Within DFT-r2SCAN, cubic HfSiO4 in F-43m (on the lattice of GeSiO4) (remark: doubtful) is found to have a mh* (harmonic average over directions) of 1.894 m_0. Heusler VMn2Al was studied in DFT-PBEsol (remark: doubtful), where its elastic constant C12 equals 151.6 GPa, its elastic constant C44 equals 130.8 GPa, its largest atomic spin magnetic moment equals 1.324 Bohr magnetons, its Hill-averaged Poisson ratio equals 0.276, its longitudinal sound velocity vl (polycrystalline) equals 7.314 km/s and its vt (polycrystal) equals 4.068 km/s. Experiment gives it an ordered moment of 1.5 μB (L21, for Mn, 298 K, neutron powder diffraction). Within DFT-PBEsol, orthorhombic PtPdSi2 in Pmn21 (-1.5% uniaxial strain along [010]) is found to have an average volume per atom of 15 Å^3/atom. orthorhombic VPt2Si3 in Pmc21 was studied in DFT-PBE, where its unit-cell edge length a equals 3.493 Å, its unit-cell edge length b equals 9.154 Å and its length of lattice vector c equals 5.458 Å. Within SevenNet-0 (machine-learned potential), tetragonal Ce2NbVO8 in I-4 is found to have a lowest ω_opt(Γ) (< 0 if imaginary) of 36.13 cm⁻¹. AuCu3-type ScIn3 in Pm-3m was studied in DFT-PBE (remark: doubtful), where its average Fermi velocity equals 5.727 10⁵ m/s. Within HSEsol, a free-standing 2D crystal of CoVS2Br2 (+1.5% biaxial strain in its plane) is found to have a largest atomic spin magnetic moment of 1.916 Bohr magnetons. rhombohedral PtNiSi4 in R-3m (at 2 GPa) was studied in LAK, where its near-Fermi-level density of states (DOS, window half-width ≈ 0.2 eV) equals 0.296 states/eV per atom. Cr3Si-type V3Pt (+3% biaxial strain in the (110) plane) was studied in DFT-PBE, where its average volume per atom equals 14 Å^3/atom. Measurements on unstrained V3Pt (Pm-3n) find a volume of 13.89 Å³/atom (diffraction). Within MACE-MPA-0 (machine-learned potential), rhombohedral Hg5SeTe4 in R3m is found to have a formation energy of -0.2 eV atom⁻¹. Within DFT-PBEsol, orthorhombic Mn2PAs in Pmn21 (+3% biaxial strain in the (001) plane) is found to have a unit-cell edge length a of 3.328 Å, a unit-cell edge length b of 5.458 Å, a length of lattice vector c of 5.743 Å, a ρ_calc of 6.869 g/cm3, a nearest-neighbor distance averaged over all atoms of 2.302 Å and a shortest As nearest-neighbour distance of 2.360 Å. Within DFT-PBEsol, TiV3O8 in Pmmm is found to have a magnetic moment of 0.2 μB/atom. monoclinic NbVO5 in Cm (at 16 GPa) was studied in DFT-PBEsol, where its calculated lowest direct bandgap equals 1.952 eV. monoclinic SnReTe4 in P2/m was studied in DFT-r2SCAN (remark: doubtful: it includes the strain energy of another functional's geometry), where its formation energy equals 0.0 eV atom⁻¹. HfMoCo4 in F-43m was studied in PBE+rVV10L, where its near-Fermi-level density of states (DOS, window half-width ≈ 0.2 eV) equals 1.628 states/eV per atom. cubic YLu3Ni4Sb4 in P-43m (at 3 GPa) was studied in DFT-PBEsol, where its calculated E_gap equals 0.2 eV. trigonal SnO2 in P3221 (on the lattice of TiO2) was studied in PET-OMat-S (machine-learned potential) (remark: without LO-TO splitting), where its highest-frequency Γ mode without LO–TO splitting equals 772 cm⁻¹. When unstrained SnO2 (rutile, P42/mnm) is measured, the highest zone-centre phonon is 782 cm⁻¹ (single crystal, B2g, Raman active). Within DFT-HSE06, a sheet of PtSe2 (+2.4% biaxial strain in its plane) is found to have an EA of 4.4 eV. Within DFT-PBEsol, Na2CaSnO4 in C2/m (-1.6% biaxial strain in the (010) plane) is found to have an average volume per atom of 12 Å^3/atom. A free-standing 2D crystal of MoTe2 was studied in HSE06@PBE, where its calculated E_gap equals 1.7 eV. CsCl in Pm-3m (-4.5% biaxial strain in the (110) plane, other dimensions held) was studied in MS2, where its lowest ω_opt(Γ) (< 0 if imaginary) equals 103.5 cm⁻¹. trigonal MoReSSe3 in P3m1 (at 1 GPa) was studied in PBE+D3(BJ), where its unit-cell edge length a equals 3.227 Å, its length of lattice vector c equals 12.33 Å, its ρ_calc equals 8.226 g/cm3, its nearest-neighbor distance averaged over all atoms equals 2.475 Å, its shortest Re nearest-neighbour distance equals 2.370 Å and its distance from rhenium to the furthest atom in its first coordination sphere equals 2.559 Å. hexagonal Mo3Ru3Ge2Si in P-6 was studied in DFT (LDA), where its formation energy equals -0.1 eV atom⁻¹. Within DFT-PBE, gamma-CuCl is found to have a vt (polycrystal) of 1.592 km/s and a Debye temperature (elastic) of 197.3 K. Experiment gives it a transverse speed of sound of 1.456 km/s (zincblende, Hill average from single-crystal stiffnesses, ultrasonic pulse) and a Debye temperature of 240 K (sphalerite, 300 K). monoclinic Na3Cr3GeO8 in P2/m was studied in DFT-PBEsol, where its magnetic moment equals 0.2 μB/atom. Within DFT-PBEsol, monoclinic KSc2AgO4 in C2/m is found to have an average volume per atom of 13 Å^3/atom. Within DFT (LDA), rock-salt HfN is found to have an elastic constant C44 of 131.2 GPa, a Hill-averaged Poisson ratio of 0.255, a longitudinal sound velocity vl (polycrystalline) of 6.189 km/s, a vt (polycrystal) of 3.550 km/s and a Debye temperature (elastic) of 525.7 K. When it is measured, the C44 is 150 GPa (295 K, neutron scattering), the Poisson's ratio is 0.28 (sound velocity) and the Debye temperature is 421 K (calorimetric). hexagonal Na6NAs in P-6m2 was studied in DFT-PBEsol, where its average volume per atom equals 21 Å^3/atom. Within DFT-PBE, alpha-Fe (+3% biaxial strain in the (001) plane, other dimensions held) (remark: doubtful) is found to have a magnetic moment of 2.4 μB/atom. In experiments on unstrained Fe (Im-3m), the saturation moment per atom is 2.221 μB (0 K). Within HSE06@PBE, monoclinic Be3CdO4 in Pm (-1.5% biaxial strain in the (001) plane) is found to have a calculated E_gap of 3.3 eV. Within DFT-PBEsol, β-Cu2HgI4 in I-42m (-1.2% uniaxial strain along [110]) is found to have a calculated lowest direct bandgap of 0.510 eV. As measured, Cu2HgI4 (I-42m) has a band gap of 1.96 eV (film, optical measurement). Within GW (G0W0 from LDA), HfTiO4 in P-4m2 is found to have a calculated E_gap of 4.0 eV. When HfTiO4 (orthorhombic, Pbcn) is measured, the optical gap is 3.42 eV (film, as deposited, indirect allowed transition, XPS Hf:Ti 0.48:0.52, optical absorption).